First-principles data

Calculations on CaScGa₈ in C2/m with PET-OMat-S (machine-learned potential) yield a volume of 20 Å³/atom. With GW (G0W0@PBE), we obtain for wolframite-type scandium niobate in P2/c (+2% (001) biaxial strain) a computed smallest direct gap of 5.185 eV. Experiment gives unstrained ScNbO4 (monoclinic wolframite-type, P2/c) a band gap of 4.8 eV (powder, UV-vis diffuse reflectance). With DFT (PBE), we obtain for Ta10Ge3Si3 in Fmm2 (+0.8% uniaxial strain along [100]) a lattice constant a of 9.425 Å, a lattice constant b of 12.01 Å, a lattice constant c of 9.331 Å, a density of 13.28 g/cm³, a mean distance to the nearest neighbour of 2.618 Å and a shortest distance from Ge to its first shell of neighbours of 2.495 Å. With DFT (PBEsol), we obtain for SnCdGe₂N₄ in Cm (remark: doubtful: the gap is so narrow that the bands may be inverted) a hole mass (harmonic mean over directions) of 0.772 m_e. With optB88-vdW, we obtain for Ta₂MoTiSi₄ in Pmm2 (remark: doubtful: it includes the strain energy of another functional's geometry) a formation energy of -0.2 eV/atom. With DFT (PBE), we obtain for hafnium silicate (HfSiO₄) in F-43m (-0.8% (001) biaxial strain) a computed smallest direct gap of 4.774 eV. With r2SCAN meta-GGA, we obtain for FeSi in P6/mmm (remark: doubtful) a formation energy of -0.1 eV/atom. Measurements on FeSi (FeSi type, P213) find a formation enthalpy of -0.416 eV/atom. With DFT (PBEsol), we obtain for Co₃NiSi₄ in R3 a density of states within about 0.2 eV of the Fermi level of 0.393 states/eV per atom. With PET-MAD-S 1.6 (machine-learned potential), we obtain for barium indium tantalate (Ba₂InTaO₆) in P4/mmm an elastic constant C44 of 76.39 GPa, a Poisson's ratio (Hill average) of 0.250, a longitudinal speed of sound in a polycrystal of 5.829 km/s, a transverse speed of sound in a polycrystal of 3.365 km/s and an elastic Debye temperature of 457.1 K. Calculations on defect chalcopyrite cadmium gallium selenide in I-4 with r2SCAN+rVV10 yield a computed smallest direct gap of 1.744 eV. When it is measured, the smallest direct gap is 2.41 eV (optical absorption). With DFT-LDA, we obtain for Pb₃SnO₄ in Pm (+1% (001) biaxial strain) an energy relative to the unstrained cell of 1.328 meV/atom and a mean in-plane stress, positive in tension of 1.202 GPa. With DFT (PBE), we obtain for Fe₂PtPdNi₈ in Pm (ε_[001] = -1.5%, uniaxial) a lattice constant a of 5.134 Å, a lattice constant b of 3.633 Å, a lattice constant c of 7.985 Å, a density of 10.30 g/cm³, a mean distance to the nearest neighbour of 2.457 Å and a shortest distance from Pt to its first shell of neighbours of 2.518 Å. With DFT (PBE), we obtain for ZrWN₂ in P-6 (-1% (0001) biaxial strain) a volume of 12 Å³/atom. With DFT (PBE), we obtain for an isolated sheet of SnGeSb₄Te₈ a hole mass (harmonic mean over directions) of 0.412 m_e. Calculations on TiCuW₂ in R3m with DFT (PBEsol) yield a density of 13.16 g/cm³, a mean distance to the nearest neighbour of 2.728 Å, a lattice constant a of 2.728 Å, a lattice constant c of 28.15 Å and a mean distance from the W site to its 12 nearest neighbours of 2.799 Å. With DFT-LDA, we obtain for Ba₂RuTaO₆ in Fm-3m a density of states within about 0.2 eV of the Fermi level of 0.457 states/eV per atom. With DFT (PBE), we obtain for PtAu in P4/mmm (+0.5% (110) biaxial strain) a volume of 17 Å³/atom. Calculations on SnPtS₄ in P2/m with PET-MAD-S 1.6+D3(BJ) (machine-learned potential) yield a volume of 21 Å³/atom. With DFT (PBE), we obtain for Ge₄S₄SeTe₃ in R3m a density of states within about 0.4 eV of the Fermi level of 0.312 states/eV per atom. Calculations on NaBrF2 in R-3m (on the lattice of NaIF2) with DFT (PBEsol) yield a mean distance to the nearest neighbour of 2.056 Å and a mean distance from the Br site to its 2 nearest neighbours of 1.985 Å. With PET-OMat-S (machine-learned potential), we obtain for HgZnS₂ in P3m1 an elastic constant C44 of 21.23 GPa, a Poisson's ratio (Hill average) of 0.324, a longitudinal speed of sound in a polycrystal of 3.873 km/s, a transverse speed of sound in a polycrystal of 1.977 km/s and an elastic Debye temperature of 230.5 K. Calculations on cubic perovskite SrNbO₃ with SCAN (remark: doubtful) yield a density of states within about 0.2 eV of the Fermi level of 0.234 states/eV per atom. Calculations on Eu2STe in P4/mmm with PET-OMat-S (machine-learned potential) yield a lowest optical phonon at the zone centre (negative if imaginary) of 43.00 cm⁻¹. With DFT (PBE), we obtain for monoclinic CuMnO₂ (applied [001]–[010] shear of +1.8%) (remark: not the ground state) a density of states within about 0.2 eV of the Fermi level of 0.076 states/eV per atom, a spin polarisation near the Fermi level of 99.46 %, a largest spin moment on one atom of 3.724 μB, an energy relative to the unstrained cell of 0.267 meV/atom and a shear stress of 0.389 GPa. Experimentally, unstrained CuMnO2 (C2/m) has an ordered moment of 3.03 μB (for Mn, 4 K, neutron powder diffraction). With PET-OMat-S (machine-learned potential), we obtain for Ta₂TiVB₄ in P2/m (remark: without LO-TO splitting) a highest zone-center phonon of 660 cm-1. Calculations on PbGeO₂ in Cm with rev-vdW-DF2 (remark: doubtful) yield a hole mass (harmonic mean over directions) of 0.601 m_e. With TPSS, we obtain for Ru₅Ir in P-6m2 a density of states within about 0.2 eV of the Fermi level of 0.812 states/eV per atom. Calculations on LiMoSe₂ in R-3m with DFT-LDA (remark: doubtful: it includes the strain energy of another functional's geometry) yield a formation energy of -0.6 eV/atom. With PBE+D3(BJ), we obtain for α-Hg₃S₂Cl₂ (pressurized to 1 GPa) a volume of 24 Å³/atom. Measurements on Hg3S2Cl2 (I213) at ambient pressure find a volume of 25.52 Å³/atom (diffraction). With SCAN, we obtain for SnSi5 in P-3m1 a density of states within about 0.4 eV of the Fermi level of 0.070 states/eV per atom. Calculations on Nb in Im-3m with PBE+SOC yield a computed band gap of 0.0 eV. Measurements on it find a band gap of 0 eV (a metal, no gap). With DFT (PBE), we obtain for ScInAl₂O₆ in R3 a volume of 10 Å³/atom.